{"formula": "cubic IrPSe", "sg": "P213", "xc": "hybrid DFT (HSE06)", "theoretical E_gap [eV]": 2.23}
{"formula": "monoclinic B3As2P", "sg": "Cc", "xc": "hybrid DFT (HSE06)", "theoretical E_gap [eV]": 1.83}
{"formula": "RbAgCuTaS4", "sg": "Ama2", "xc": "DFT (r2SCAN)", "theoretical E_gap [eV]": 2.26}
{"formula": "hexagonal Ni2PtGa3", "sg": "P6/mmm", "xc": "DFT (r2SCAN)", "theoretical E_gap [eV]": 0.00}
{"formula": "Ba3Y4O9", "sg": "R3", "measured": "band gap = 5.59 eV (powder, diffuse reflectance)", "xc": "hybrid DFT (HSE06)", "theoretical E_gap [eV]": 5.12}
{"formula": "monoclinic W2ReRh3", "sg": "P21/m", "xc": "DFT (r2SCAN)", "theoretical E_gap [eV]": 0.00}
{"formula": "orthorhombic MgCd2ZnO4", "sg": "Imma", "xc": "r2SCANh", "theoretical E_gap [eV]": 1.82}
{"formula": "rhombohedral MgNiAl6Nb2V6O32", "sg": "R3", "xc": "hybrid DFT (HSE06)", "theoretical E_gap [eV]": 2.46}
{"formula": "orthorhombic BaLu2Te4", "sg": "Pnma", "xc": "HSEsol", "theoretical E_gap [eV]": 1.21}
{"formula": "monoclinic KSmP2S6", "sg": "P21", "xc": "hybrid DFT (HSE06)", "remark": "4f levels left out", "theoretical E_gap [eV]": 3.57}
{"formula": "monoclinic GaCr2RhO6", "sg": "C2/c", "xc": "hybrid DFT (HSE06)", "theoretical E_gap [eV]": 3.28}
{"formula": "orthorhombic ScInI6", "sg": "Pnnm", "xc": "hybrid DFT (HSE06)", "theoretical E_gap [eV]": 2.32}
{"formula": "hexagonal MgBeInAsTe2", "sg": "P63mc", "xc": "hybrid DFT (HSE06)", "theoretical E_gap [eV]": 1.99}
{"formula": "Y2AlBN4", "sg": "I-4", "xc": "hybrid DFT (HSE06)", "theoretical E_gap [eV]": 2.99}
{"formula": "trigonal Mg9W12(OH)2S24Br16", "sg": "P3", "xc": "hybrid DFT (HSE06)", "theoretical E_gap [eV]": 2.08}
{"formula": "orthorhombic LaRu2C2", "sg": "Fddd", "xc": "DFT (r2SCAN)", "theoretical E_gap [eV]": 0.00}